Simulation summary

SbO2(OH)·H2O [P21] by HSE06 => calculated lowest direct bandgap 4.44 eV
cubic Cu1 In5 S8 [F-43m, cubic] by HSE06 => calculated lowest direct bandgap 1.24 eV [expt.: Cu1 In5 S8 (alloy, Fd-3m): smallest direct gap = 1.62 eV (300 K, photoresponse edge of a surface barrier)]
K2AlF5 [Cmcm] by HSE06 => calculated lowest direct bandgap 8.39 eV
dimorphite (tetraarsenic trisulfide) by HSE06 => calculated lowest direct bandgap 2.71 eV
SrCa2N2 [C2/m] by HSE06 => calculated lowest direct bandgap 1.09 eV
trigonal Ca1 Li4 S2 Si2 [P-3m1, trigonal] by HSE06 => calculated lowest direct bandgap 2.38 eV
tetragonal ordered BeSn0.5Si0.5As2 [I-4, tetragonal] by HSE06 => calculated lowest direct bandgap 1.69 eV
orthorhombic Hf1 O4 Sn1 [Cmmm, orthorhombic] by HSE06 => calculated lowest direct bandgap 4.12 eV
monoclinic ordered Sc2Se2.5S0.5 [C2/m, monoclinic] by HSE06 => calculated lowest direct bandgap 0.59 eV, calculated Eg (with SOC) 0.40 eV, ρ_calc 4.24 g/cm³, energy relative to the most stable decomposition products 97 meV/atom
tetragonal ordered In0.75Al0.25Se [I-42m, tetragonal] by HSE06 => calculated lowest direct bandgap 0.37 eV, calculated Eg (with SOC) 0.33 eV
schuetteite (basic mercury(II) sulfate) [P3_1, trigonal] by HSE06 => calculated lowest direct bandgap 2.20 eV
BiCu2SbS4 [P21/c] by HSE06 => calculated lowest direct bandgap 1.71 eV
tetragonal vanadyl arsenate [P4_2/mbc, tetragonal] by HSE06 => calculated lowest direct bandgap 3.90 eV, calculated Eg (with SOC) 3.88 eV
cubic Ge1 O6 Sr2 Ti1 [Fm-3m, cubic] by HSE06 => calculated lowest direct bandgap 4.40 eV
orthorhombic Ho1 La1 O4 Si1 Te1 [Pbcm, orthorhombic] by HSE06 (remark: 4f levels left out) => calculated lowest direct bandgap 2.89 eV, calculated Eg (with SOC) 2.80 eV
Bi2Te3 [R-3m] by HSE06+D3 => calculated lowest direct bandgap 0.63 eV, calculated Eg (with SOC) 0.17 eV, ρ_calc 8.21 g/cm³, energy relative to the most stable decomposition products -64 meV/atom [expt.: smallest direct gap = 0.18 eV, band gap = 0.13 eV (rhombohedral tetradymite, earlier experiments), density = 7.862 g/cm³ (tellurobismuthite, Bi2Te2S type, 298 K, X-ray diffraction)]